First-principles data

1. SnMoSe$_{3}$Te [Pm, #6]: DFT (r2SCAN) density of states within about 0.2 eV of the Fermi energy 0.524 states/eV per atom
2. Mg$_{5}$HgS$_{4}$Se$_{2}$ [P3m1, #156], -4.5% biaxial strain in (11-20), no Poisson relaxation: LAK calculated minimum direct energy gap 2.031 eV
3. Fe$_{4}$PtPdNi$_{2}$ intermetallic [Cmmm, #65], at a pressure of 2.5 GPa: hybrid DFT (HSE06) total magnetic moment per atom 1.8 Bohr magnetons per atom
4. MgCdPd4Ga2 [P4/mmm]: vdW-DF2 formation enthalpy -0.5 eV/atom
5. Co$_{6}$Cu$_{2}$AgAl$_{6}$ intermetallic [Fmmm, #69]: DFT (r2SCAN) total magnetic moment per atom 0.5 Bohr magnetons per atom
6. Ni8CuAg [P4/m]: MACE-MPA-0 (machine-learned potential) average volume per atom 12 Å³ per atom
7. hexagonal close-packed Ru, +0.75% [11-20] uniaxial strain: WC average volume per atom 14 Å³ per atom [lab value: unstrained Ru (P63/mmc): volume 13.57 Å³/atom (diffraction)]
8. Ga$_{2}$Si$_{2}$O$_{7}$ [C2/m, #12], -1.2% [001] uniaxial strain: PET-OMat-S (machine-learned potential) average volume per atom 11 Å³ per atom
9. Kr [Fm-3m, #225]: revTPSS conduction-band effective mass 0.53 m0 [lab value: Kr (solid, Fm-3m): electron mass 0.5 m_e (from Wannier series of methyl iodide impurity, impurity absorption spectra)]
10. MgTaAg$_{6}$ intermetallic [P4/mmm, #123], constrained to the MgTaPd$_{6}$ lattice: DFT-PBEsol calculated E$_{g}$ 0.0 eV
11. C$_{7}$H$_{5}$BrO$_{2}$ [P2$_{1}$, #4]: r2SCAN+D3(BJ) formation enthalpy -0.3 eV/atom
12. YScIn2N4 [R3m], +1% biaxial strain in the (0001) plane: DFT (r2SCAN) calculated minimum direct energy gap 1.558 eV